Formula & Space group & Case & Functional & Result & experiment \\
\hline
Sr$_2$RuGa & R3m & - & r²SCAN & unit-cell edge length a 4.276 Å; unit-cell edge length c 25.03 Å & - \\
tetragonal BiOBr & - & - & HSE06+D3 & unit-cell edge length a 3.897 Å; unit-cell edge length c 8.497 Å; density ρ 7.848 g/cm³; mean NN distance 2.599 Å; average layer-to-layer distance 8.497 Å & a = 3.925 Å (powder), density 8.082 g/cm³ (tetragonal, E0_1 type) \\
HfCo4Ge6 & I-42m & Sb substituting for Ge (site 1 of 2), 1 in 18 & r²SCAN & unit-cell edge length a 6.193 Å; unit-cell edge length c 8.533 Å; mean dopant-site bond length (CN = 4) 2.408 Å; atomic volume change ΔΩ/Ω$_0$ 1.721 % & - \\
YRh$_2$Zn$_3$ & P6/mmm & Ag dopant on a Rh site ($\mathrm{Ag_{Rh}}$), 1 out of 12 & r²SCAN & unit-cell edge length a 5.251 Å; unit-cell edge length c 4.175 Å; mean dopant-site bond length (CN = 6) 2.638 Å; atomic volume change ΔΩ/Ω$_0$ 0.740 % & - \\
TiRu2Si & Fm-3m & - & r²SCAN & unit-cell edge length a 5.960 Å; density ρ 8.725 g/cm³; mean NN distance 2.581 Å; average distance between Ru and its 8 nearest neighbours 2.581 Å & a = 5.96 Å (L2_1, powder, XRD Rietveld refinement) \\
Sr$_4$RhAg & - & (010) film, thickness: approx. 14 Å, indexing: ordered cell & GGA-PBEsol & unit-cell edge length a 6.815 Å; b 8.383 Å; mean NN distance 3.098 Å; thickness excluding van der Waals radii 12.03 Å & - \\
Sr$_2$FeAlO$_6$ & P4/mmm & - & GGA-PBEsol & unit-cell edge length a 3.765 Å; unit-cell edge length c 7.586 Å & - \\
MnCo2Sn & Fm-3m & Ta substituting for Sn, 1 in 8 & r²SCAN & unit-cell edge length a 5.950 Å; mean dopant-site bond length (CN = 8) 2.516 Å; atomic volume change ΔΩ/Ω$_0$ -0.033 % & - \\
Sc$_3$Pt$_2$Au & P4/mmm & Pd dopant on a Pt site ($\mathrm{Pd_{Pt}}$), 1 out of 8 & r²SCAN & unit-cell edge length a 3.299 Å; unit-cell edge length c 10.08 Å; mean dopant-site bond length (CN = 8) 2.860 Å; atomic volume change ΔΩ/Ω$_0$ 0.054 % & - \\
PtAgCu$_5$Al & R3m & Li dopant on an Ag site ($\mathrm{Li_{Ag}}$), 1 out of 4 & r²SCAN & unit-cell edge length a 4.154 Å; unit-cell edge length c 20.71 Å; mean dopant-site bond length (CN = 14) 2.728 Å; atomic volume change ΔΩ/Ω$_0$ -1.136 % & - \\
3C-SiC & - & S dopant on a C site ($\mathrm{S_{C}}$), 1 out of 27 & r²SCAN & unit-cell edge length a 4.381 Å; mean dopant-site bond length (CN = 4) 2.199 Å; atomic volume change ΔΩ/Ω$_0$ 1.720 % & - \\
Ni$_2$AgAl$_3$ & P3m1 & Co dopant on a Ni site ($\mathrm{Co_{Ni}}$) (6-fold site), 1 out of 8 & r²SCAN & unit-cell edge length a 2.776 Å; unit-cell edge length c 12.39 Å; mean dopant-site bond length (CN = 6) 2.442 Å; atomic volume change ΔΩ/Ω$_0$ -0.088 % & - \\
Y$_2$Cu$_2$Te & P$\bar{6}$m2 & Ni dopant on a Cu site ($\mathrm{Ni_{Cu}}$) (site 2 of 2), 1 out of 12 & r²SCAN & unit-cell edge length a 4.119 Å; unit-cell edge length c 7.855 Å; mean dopant-site bond length (CN = 3) 2.373 Å; atomic volume change ΔΩ/Ω$_0$ -0.362 % & - \\
VMoIr$_6$ & P$\bar{6}$m2 & - & r²SCAN & unit-cell edge length a 5.464 Å; unit-cell edge length c 4.360 Å & - \\
Nb$_5$C$_2$ & C2/c & - & r²SCAN & unit-cell edge length a 13.88 Å; b 5.477 Å; unit-cell edge length c 5.718 Å; density ρ 7.830 g/cm³; mean NN distance 2.175 Å; angle β between the conventional lattice vectors a and c 107.6 deg & - \\
Heusler TiCo$_2$Al & Fm$\bar{3}$m & Re dopant on a Ti site ($\mathrm{Re_{Ti}}$), 1 out of 8 & r²SCAN & unit-cell edge length a 5.808 Å; mean dopant-site bond length (CN = 8) 2.498 Å; atomic volume change ΔΩ/Ω$_0$ 0.478 % & - \\